Computed values

Compound  Symmetry  System  Functional  Remark  Result  experiment
Tl2InGaTe4  I-42m  -  r2SCAN, of the electrons alone  -  birefringence Δn 0.171; n 3.382  -
TaNbTe2I2  Cm, No. 8  gap: G0W0, wavelength: 1064, thickness: 500  r2SCAN+rVV10 with independent particles and G0W0's gap, where absorption reaches 1 per μm  by direct transitions alone, 0.03 eV above the indirect gap  photon energy at which the absorption coefficient reaches 1 μm⁻¹ 0.90 eV  -
NaZnGaN2  P3m1, No. 156  temperature: 300  Boltzmann equation in PET-MAD, on a structure that the potential relaxed and DFT didn't  -  mean phonon thermal conductivity κph at 300 K from the Peierls-Boltzmann equation with a learned interatomic potential 9.24 W/(m·K); phonon thermal conductivity in the direction of highest conductivity at 300 K from Boltzmann transport calculations with an ML potential 11.75 W/(m·K); smallest principal value of the MLIP-based BTE lattice thermal conductivity tensor at 300 K 4.22 W/(m·K); anisotropy factor κ_lat(max)/κ_lat(min) at T = 300 K from the BTE with MLIP force constants 2.79; orientation-averaged phonon thermal conductivity at 300 K excluding phonon-isotope scattering (BTE with MLIP force constants) 9.40 W/(m·K); mean frequency-normalised phonon linewidth at 300 K from MLIP-based Boltzmann transport 1.7 %  -
Heusler Ni2MnIn  -  -  DFT (r2SCAN)  -  net magnetization 1.21 μB per atom  saturation moment per atom 1.1 μB (powder, ground-state spontaneous magnetisation)
LaAcO3  P3m1  temperature: 300  Boltzmann equation in r2SCAN  -  isotropic average of the lattice thermal conductivity at 300 K at the r2SCAN level 3.6 W/(m·K)  -
Li2Ca2(CO3)3  C2, No. 5  -  DFT (r2SCAN)  -  net magnetization 0.00 μB per atom  -
NaBaSb  P-62m  -  r2SCAN+rVV10  -  calculated Kane energy parameter of the lowest vertical band-to-band transition 1.24 eV  -
BaCaTi2O6  Pmc21, No. 26  -  DFT (r2SCAN)  -  ΔEf -3.40 eV atom⁻¹  -
CdTaSbO6  P312, No. 149  -  a calculation of effective masses (r2SCAN on HSE06's structure, without spin-orbit coupling)  -  effective hole mass mh* along the direction of smallest mass 1.43 m0; largest principal effective mass of holes 4.15 m0; splitting between the top two valence bands at the VBM 0.33 eV; minimum CB to CB+1 separation ΔE_min around the CBM 1.58 eV; minimum splitting between the top two valence bands near the VBM 0.12 eV  -
MoSeS  P-6m2  -  HSE06+D3  -  cell volume per atom 19.4 Å^3/atom  -
Ba4Ti3SnO12  Cm, No. 8  -  r2SCAN+rVV10  -  net magnetization 0.00 μB per atom  -
Lu3MgPd4  Im-3m  -  DFT (r2SCAN)  -  spectral bandwidth of optical hyperbolicity 0.00 eV; chroma √(a*² + b*²) 25; L* colour parameter 81; a* value 11; b* 23; minimum plasma energy over polarizations 6.28 eV  -
KNa(IO3)2  Pc  -  DFT (r2SCAN)  -  static dielectric constant 7.5  -
dicesium disulfide  P63/mmc, No. 194  -  r2SCAN+rVV10  -  modulus of elasticity in shear 9.2 GPa; modulus of elasticity 23.1 GPa  -
ThTeO5  C2/c, No. 15  -  G0W0 with the Bethe-Salpeter equation (from r2SCAN)  -  energy of the lowest-lying direct excitonic state at the G₀W₀+BSE level 4.26 eV; calculated binding energy of the exciton associated with the optical gap 0.56 eV  -
C49 hafnium disilicide  Cmcm, No. 63  -  DFT (r2SCAN)  -  ΔEf -0.56 eV atom⁻¹  -
δ-cadmium iodate  -  -  r2SCAN+D4  -  static dielectric constant 10.0  -
Rb2NaAlSb2  Ibam, No. 72  -  DFT (r2SCAN)  -  ε_elec from r2SCAN 6.45  -
2H-lead diiodide  -  -  G₀W₀@r2SCAN (with r2SCAN's spin-orbit coupling added)  -  calculated minimum direct band gap (G0W0+SOC) 2.61 eV; smallest vertical gap minus band gap by single-shot GW including spin-orbit effects 0.00 eV  -
Na2Ga3N3  P3m1  -  r2SCAN, from the optical spectrum  -  conduction-electron plasma energy 3.04 eV  -
wurtzite-stannite copper cadmium germanium sulfide  -  -  DFT (r2SCAN)  -  ΔEf -0.52 eV atom⁻¹  -
RbTaB6O12  R-3c, No. 167  -  DFT (r2SCAN)  -  ε_elec from r2SCAN 2.88  -
SnAs2S  P21/m, No. 11  -  hybrid DFT (HSE06)  -  calculated minimum direct band gap 0.63 eV  -
SrHgO2  P63/mmc, No. 194  -  hybrid DFT (HSE06)  -  ΔEf -1.72 eV atom⁻¹  -